Calculations on Na₃InSnVO₆ [C2] with r²SCAN+U yield a net magnetic moment of 0.00 μB per atom.

Calculations on BiCo2O6 [P-31m] (double counting: following, bands: pbesol, kelvin: 600) with PBEsol+DMFT at 600 K, paramagnetic yield a paramagnet's gap by DMFT of 0.0 eV, a mass enhancement by DMFT of 1.69, an electronic heat capacity coefficient γ by DMFT, per formula unit of 47.5 mJ/(mol K²), a paramagnet's largest lasting local moment along one axis by DMFT of 0.49 μB and a largest instantaneous local moment along one axis by DMFT of 1.46 μB.

Calculations on V3SeF7 [C2/c] with r²SCAN+U yield a largest atomic moment of 1.52 μB, a magnetisation of 0.00 T and a lead of parallel spins over the best other order of -6 meV per magnetic atom.

With HSE06 with spin-orbit coupling, we obtain for TlAuSe [Pmma] an excess of the least direct gap over the band gap by HSE06 with spin-orbit coupling of 0.36 eV and a narrowing of HSE06's band gap by spin-orbit coupling of 0.21 eV.

With r²SCAN+U, we obtain for Cd4Zn7CoMo12O48 [P1] (remark: the magnetic order is undecided) a largest atomic moment of 2.60 μB, a magnetisation of 0.03 T and a lead of parallel spins over the best other order of 0.0 meV per magnetic atom.

Calculations on Sc₂TiO₅ [C2/m] with r²SCAN+U yield a volume of 12.3 Å³ per atom.

With r2SCAN meta-GGA, we obtain for CsHgTeO₃ [R3̄m] a bulk modulus of 33 GPa.

With r²SCAN+rVV10, we obtain for In₂SbSe₅ [P3m1] a density of 5.74 g/cm³, an energy above competing phases of 40 meV/atom, a cohesive energy of 3.18 eV/atom and a states at Fermi level of 0.14 per eV per atom.

Calculations on NiIr2Cu [P4mm] with r2SCAN meta-GGA yield a shear modulus of 127 GPa and a Young's modulus of 326 GPa.

Calculations on the (110) surface of Os3CuAl6 [P4/mmm] with r2SCAN meta-GGA yield a work function of 4.72 eV.

With r2SCAN meta-GGA, we obtain for Mn₂Fe₅GaN₈ [I4/mmm] a largest atomic moment of 3.67 μB, a magnetisation of 0.23 T, a size of the spin polarisation at Fermi level of 58 % and a lead of parallel spins over the best other order of -77 meV per magnetic atom.

With r2SCAN meta-GGA, we obtain for MnIr [P6₃/mmc] a largest atomic moment of 3.54 μB, a magnetisation of 0.00 T, a size of the spin polarisation at Fermi level of 0.00 % and a lead of parallel spins over the best other order of -366.5 meV per magnetic atom.

With r2SCAN meta-GGA, we obtain for Sr₂LaO₃ [P4/nmm] a net magnetic moment of 0.00 μB per atom.

Calculations on Sn₂IrO₆ [P4₂/mnm] with r²SCAN+rVV10 yield a formation energy of -1.57 eV per atom.

With r2SCAN meta-GGA, we obtain for CaMg₅Bi₃ [P2/m] a formation energy of -0.45 eV per atom.

With r²SCAN+U, we obtain for PbV₄O₉ [P4/n] a formation energy of -2.31 eV per atom.

Calculations on BaCo8RuSi4 [I4/mcm] with r2SCAN meta-GGA yield a bulk modulus of 166 GPa.

With r2SCAN meta-GGA, we obtain for P₂SI₄ [Fdd2] a density of 3.37 g/cm³, an energy above competing phases of 34 meV/atom and a cohesive energy of 2.20 eV/atom.

Calculations on HfSbSiSe₆ [C2/m] with r²SCAN+rVV10 yield a volume of 26.9 Å³ per atom.

Measurements on Ge (Fd-3m) find a surface energy of 1.06 J/m² ({111} implied). With r2SCAN meta-GGA, we obtain for the (110) surface of Ge [I41/a] a surface energy of 0.78 J/m².

With r2SCAN meta-GGA, we obtain for MgSnP₂ [P2₁/c] a volume of 27.3 Å³ per atom.

With r²SCAN+rVV10, we obtain for LaAsSe [Pnma] a bulk modulus of 72 GPa.

Calculations on Ir2VO6 [P42/mnm] with r2SCAN meta-GGA yield a bulk modulus of 283 GPa.

With r2SCAN meta-GGA, we obtain for Ni₆Si₂B [P6̄2m] a bulk modulus of 235 GPa.

With r²SCAN+rVV10, we obtain for PdIn₂SiSe₆ [P1̄] a volume of 25.1 Å³ per atom.

With r2SCAN meta-GGA, we obtain for TaFe₃ [P4/mmm] a magnetisation μ0M in r2SCAN of 1.18 T.

With PBEsol+DMFT at 600 K with a fixed double counting, we obtain for Pd₅Te₇ [C2/m] a magnetic ions' share of the states at the poorer edge of the gap by DMFT, taken as 0 if there is no gap or a wide band sets it of 0.00 %.

With HSE06 hybrid DFT, we obtain for Zn4In2AsPTe4 [Pmm2] a calculated band gap of 1.65 eV.

With r²SCAN+U, we obtain for CsKFe₂VO₅(PO₄) [C2/m] a formation energy of -2.21 eV per atom.

Calculations on CaMn₂GeN₄ [P1] with r2SCAN meta-GGA yield a formation energy of -0.63 eV per atom.

As measured, GaTe0.5Se0.5 (alloy, monoclinic, C2/m) has a band gap of 1.8 eV (nanostructure, photoluminescence). Calculations on ordered GaTe₀.₅Se₀.₅ [Cm] with G0W0 with spin-orbit coupling yield a calculated band gap of 1.52 eV.

Calculations on Sn₂SiTe₆ [Cm] with r²SCAN+rVV10 yield a formation energy of -0.04 eV per atom.